Calculated properties

brownmillerite-type C2A was studied in LAK, where its calculated width of the largest electronic gap close to E_F equals 4.508 eV and its calculated HOMO-LUMO gap equals 4.508 eV.
monoclinic CuSe2Cl (space group P2_1/c) was studied in r2SCAN+D3(BJ), where its conduction-band effective mass equals 0.79 m0.
Within HSE, a (10-10)-oriented surface of trigonal potassium bismuth disulfide (KBiS2) (space group P-3m1) (d_slab = 10.5 Å) is found to have a calculated energy gap of 2.24 eV. As measured, bulk KBiS2 (R-3m) has a band gap of 1.55 eV (powder, diffuse reflectance).
GaAl2N2P (space group Cm) was studied in r²SCAN, where its mean nearest-neighbour distance of Al equals 1.910 angstrom.
An Y atom occupying a Ca lattice site in orthorhombic calcium scandium oxide (CaSc2O4) (space group Cmcm) (1/6 substitution) was studied in r2SCAN+rVV10, where its substitution energy E_sub equals -0.39 eV.
Within r²SCAN, an Ag atom occupying a Mg lattice site (site 1 of 2) in hexagonal CaMg6La (space group P-6m2) (1/36 substitution) (remark: doubtful: the cells may differ in a second way, such as a distortion that only some of them made, so their differences needn't come from the stated change) is found to have an electronic density of states near the Fermi level (within about 0.4 eV) of 0.629 states/eV per atom.
The (100) surface of BiCoO3 (space group Pnma) (10.9 Å film) was studied in HSE12+SOC, where its E_vac − E_CBM equals 3.75 eV.
Within LDA, trigonal ScAl5N6 (space group P31m) is found to have a conduction-band effective mass of 0.97 m0.
Within r2SCAN+SOC, a (101)-oriented surface of tetragonal V5Mo4Rh (space group P4/mmm) (d_slab = 11.9 Å) is found to have an electronic density of states near the Fermi level (within about 0.2 eV) of 0.919 states/eV per atom.
CaZrIr2Al (space group I-4m2) was studied in MACE-MPA-0 (machine-learned potential), where its formation energy equals -0.74 eV atom⁻¹.
Within r2SCAN+rVV10, wurtz-stannite Cu2FeSiS4 is found to have a maximum local spin moment of 3.299 Bohr magnetons. In experiments on Cu2FeSiS4 (Pmn21), the ordered moment is 2.9 μB (for Fe, 2 K, neutron powder diffraction).
Cs2CaI4 (space group I4/mmm) was studied in r²SCAN, where its formation energy equals -1.97 eV atom⁻¹.
Sn2CdS3 (space group I4/mmm) was studied in r²SCAN, where its electronic density of states near the Fermi level (within about 0.4 eV) equals 0.058 states/eV per atom.
Within r2SCAN+D3(BJ)-ATM, a Hf atom occupying a Zr lattice site (next to 1 B and 5 N) in tetragonal Zr5BN4 (space group I4/m) (1/15 substitution) is found to have a substitution energy E_sub of 0.01 eV.
Within GGA-PBEsol, the (0001) surface of Rh2Cu2Zn3 (space group R-3m) (6.0 Å film) is found to have an electronic density of states near the Fermi level (within about 0.2 eV) of 0.733 states/eV per atom.
A neutral Ni antisite on the Ag site in orthorhombic Ni3AgCu4 (space group Pmm2) (32-atom supercell) was studied in GGA-PBEsol, where its electronic density of states near the Fermi level (within about 0.4 eV) equals 1.115 states/eV per atom, its spin polarization around the Fermi energy equals -12.25 %, its cell spin magnetic moment equals 1.611 Bohr magnetons and its maximum local spin moment equals 0.175 Bohr magnetons.